DFT results

With r2SCAN+D3(BJ), we obtain for arsenic monosulfide in C2/m, #12 (remark: doubtful: it relaxed to a cell whose proportions differ from the given one's by over 8%) a computed band gap of 0.42 eV. When AsS (α-realgar, P21/c) is measured, the band gap is 2.4 eV.

Calculations on RbTlPb2Cl6 in R3, #146 (keeping the KTlPb2Cl6 lattice) with TASK yield a computed band gap of 4.28 eV.

Calculations on CaNi4O8 in R-3m, #166 with optB86b-vdW+U yield a computed band gap of 0.52 eV.

With HSE06, we obtain for lanthanum niobate in P2/c, #13 a computed band gap of 4.94 eV. Experiment gives LaNbO4 (monoclinic fergusonite, C2/c) a band gap of 4.35 eV (powder, UV-vis diffuse reflectance).

With HSE06, we obtain for Sc5FeSe6 in P-31m, #162 (remark: not the ground state) a computed band gap of 0.00 eV.

Calculations on InAl3Sb2P2 in P3m1, #156 with HSE06 yield a computed band gap of 0.82 eV.

Calculations on indium(III) sulfide in Imm2, #44 with HSE06 yield a computed band gap of 1.89 eV. When In2S3 (β, I41/amd) is measured, the band gap is 2.1 eV (indirect).

With HSE06, we obtain for In3GaP3Sb in R3m, #160 (uniaxial ε_[1-100] = +3%, ε⊥ = 0) a computed band gap of 0.49 eV.

With r2SCAN, we obtain for HfCrSi2C4 in P3m1 (on the lattice of HfTaSi2C4) a computed band gap of 0.42 eV.

With r2SCAN+SOC, we obtain for CrHfAs2 in P-3m1, #164 (-1% (0001) biaxial strain) a computed band gap of 0.00 eV.

Calculations on MgZrPdCu in F-43m, #216 with HSE06 yield a computed band gap of 0.00 eV.

Calculations on BeCd3SeTe3 in Cm with HSE06 yield a computed band gap of 1.65 eV.

Calculations on BaSrS2O8 in R-3, #148 (at 10 GPa) with HSE06 yield a computed band gap of 8.61 eV.

With HISS+SOC, we obtain for CdGa4P4Se in R3m, #160 (sheared by +5.4% between the [1-100] and [11-20] axes) a computed band gap of 2.10 eV.

With GW (G₀W₀@r2SCAN), we obtain for LaSc2Ga2N5 in R-3m, #166 (keeping the YSc2Ga2N5 lattice) a computed band gap of 0.46 eV.

With PBEsol, we obtain for Ti2Zr4N3 in Cm, #8 (keeping the Ti2Nb4N3 lattice) a computed band gap of 0.00 eV.